Calculated properties

Ag4MnO3S (P1) by r2SCAN+rVV10 (remark: the magnetic order is undecided) => largest atomic magnetic moment 4.22 Bohr magnetons, saturation magnetisation μ_0M_s 0.00 T, absolute value of the spin polarization at EF 0.00 %, ferromagnetic stabilization energy relative to the lowest competing magnetic order -32 meV per magnetic atom
Cu1 Fe1 O2 (#122) by r2SCAN+U => largest atomic magnetic moment 3.69 Bohr magnetons, saturation magnetisation μ_0M_s 0.00 T, ferromagnetic stabilization energy relative to the lowest competing magnetic order -214 meV per magnetic atom; vs experiment: Cu1 Fe1 O2 (delafossite, rhombohedral, R-3m): saturation moment per atom = 1.25 μB (powder, in a saturating field, 8 K, pulsed-field magnetization); Cu1 Fe1 O2 (R-3m): ordered moment = 4.4 μB (for Fe, by neutron diffraction)
Al1 In1 Ni2 O5 (#4) by r2SCAN+U (remark: the magnetic order is undecided) => largest atomic magnetic moment 1.72 Bohr magnetons, saturation magnetisation μ_0M_s 0.12 T, ferromagnetic stabilization energy relative to the lowest competing magnetic order -48 meV per magnetic atom
C14 Laves phase NbFe2 (#194) by r2SCAN => largest atomic magnetic moment 2.61 Bohr magnetons, saturation magnetisation μ_0M_s 1.26 T, absolute value of the spin polarization at EF 44 %, ferromagnetic stabilization energy relative to the lowest competing magnetic order 25 meV per magnetic atom
Ni3 O6 V2 (#12) by r2SCAN => largest atomic magnetic moment 1.59 Bohr magnetons, saturation magnetisation μ_0M_s 0.00 T, ferromagnetic stabilization energy relative to the lowest competing magnetic order -27 meV per magnetic atom
Al1 Ba1 Ni2 (#12) by r2SCAN (remark: the magnetic order is undecided) => largest atomic magnetic moment 0.07 Bohr magnetons, saturation magnetisation μ_0M_s 0.00 T, absolute value of the spin polarization at EF 5 %
Co2 Mn1 O6 Si1 (#33) by r2SCAN+U => largest atomic magnetic moment 2.55 Bohr magnetons, saturation magnetisation μ_0M_s 0.00 T, ferromagnetic stabilization energy relative to the lowest competing magnetic order -34 meV per magnetic atom
Ni1 Sb5 V3 (#12) by r2SCAN+rVV10 => largest atomic magnetic moment 2.00 Bohr magnetons, saturation magnetisation μ_0M_s 0.00 T, absolute value of the spin polarization at EF 0.00 %
Ag1 La1 O4 Ru1 (#123) by r2SCAN => largest atomic magnetic moment 0.93 Bohr magnetons, saturation magnetisation μ_0M_s 0.00 T, ferromagnetic stabilization energy relative to the lowest competing magnetic order -87 meV per magnetic atom
Mg6 S24 Sc5 Ti7 (#164) by r2SCAN => largest atomic magnetic moment 0.82 Bohr magnetons, saturation magnetisation μ_0M_s 0.00 T
Fe1 Hf2 Nb1 (#129) by r2SCAN (remark: the magnetic order is undecided) => largest atomic magnetic moment 1.58 Bohr magnetons, saturation magnetisation μ_0M_s 0.19 T, absolute value of the spin polarization at EF 10 %, ferromagnetic stabilization energy relative to the lowest competing magnetic order 1 meV per magnetic atom
As1 K1 O5 Tc1 (#33) by r2SCAN => largest atomic magnetic moment 1.50 Bohr magnetons, saturation magnetisation μ_0M_s 0.00 T, ferromagnetic stabilization energy relative to the lowest competing magnetic order -172 meV per magnetic atom